Calculated properties

crystal & symmetry & system & measured & theory & remark & result \\
\hline
tetragonal NbRu & - & - & - & DFT (PBE) & - & density of states within about 0.2 eV of the Fermi level 1.200 states/eV per atom; mean Fermi velocity 4.499 10⁵ m/s \\
GeBiSbTe4 & - & sheet, +3% uniaxial strain along a shortest lattice vector, other dimensions held & - & DFT (PBE) & - & electron affinity 4.46 eV \\
RuCo$_3$NiSi$_{10}$ & Imm2, #44 & +2% (001) biaxial strain & - & DFT (r2SCAN) & - & computed band gap 0.00 eV \\
Ge$_5$Si$_3$ & Pmm2, #25 & - & - & HSE06@PBE & - & computed band gap 1.04 eV \\
In$_2$SbI & - & ultrathin sheet & - & RPBE & - & computed band gap 1.16 eV \\
orthorhombic NiGe & - & - & a = 5.381, b = 3.428, c = 5.811 Å (on the paper's own axes) & DFT (PBEsol) & - & lattice constant a 5.323 Å; lattice constant b 3.429 Å; lattice constant c 5.745 Å; density 8.320 g/cm³; mean distance to the nearest neighbour 2.323 Å; shortest distance from Ni to another atom 2.323 Å \\
AgTl & P4/mmm, #123 & - & - & DFT (PBE) & - & computed band gap 0.00 eV \\
NiAl & R-3m & started as CuPt type & NiAl (Pm-3m): shear modulus 71.5 GPa (polycrystal, 295 K); NiAl (B2, Pm-3m): Young's modulus 206 GPa & MEAM (force field) & - & shear modulus (Hill average) 62.23 GPa; Young's modulus (Hill average) 162.1 GPa; elastic constant C11 190.6 GPa; elastic constant C12 75.18 GPa; elastic constant C13 130.1 GPa; elastic constant C33 217.8 GPa \\
NbWGeSi$_3$ & Cm, #8 & - & - & MACE-MPA-0 (machine-learned potential) & without LO-TO splitting & top optical phonon 356 cm⁻¹ \\
Ga$_2$AlAs$_3$ & Imm2, #44 & - & - & PBEsol+D3(BJ) & - & hole mass (harmonic mean over directions) 0.144 m_e \\
SnSe & - & sheet, on the lattice of GeSe & - & LDA (VWN) & - & computed smallest direct gap 1.175 eV \\
Pb$_2$ZrSnO$_6$ & P4/mmm, #123 & - & - & SevenNet-0 (machine-learned potential) & - & volume 14.5 Å³ per atom \\
TiN & - & [001] axis strained uniaxially by -1% & - & WC & - & density of states within about 0.2 eV of the Fermi level 0.417 states/eV per atom; mean Fermi velocity 7.118 10⁵ m/s \\
GaAlAs$_2$ & P3m1, #156 & - & - & DFT (PBEsol) & - & elastic constant C33 151.7 GPa; elastic constant C44 32.28 GPa; Poisson's ratio (Hill average) 0.264; Vickers hardness (empirical estimate) 6.045 GPa; longitudinal speed of sound in a polycrystal 5.270 km/s; transverse speed of sound in a polycrystal 2.984 km/s \\
cubic BaFeO$_3$ & Pm-3m, #221 & collinear AFM, moments changing sign from one (001) plane to the next & BaFeO3 (cubic perovskite, Pm-3m): a = 3.97 Å (powder); BaFeO3 (perovskite type): density 6.303 g/cm³ (X-ray cell volume) & DFT (PBEsol) & - & lattice constant a 3.909 Å; density 6.705 g/cm³; mean distance to the nearest neighbour 2.111 Å \\
WSTe & R3m, #160 & 1 GPa & - & PBE0 & - & computed band gap 1.50 eV \\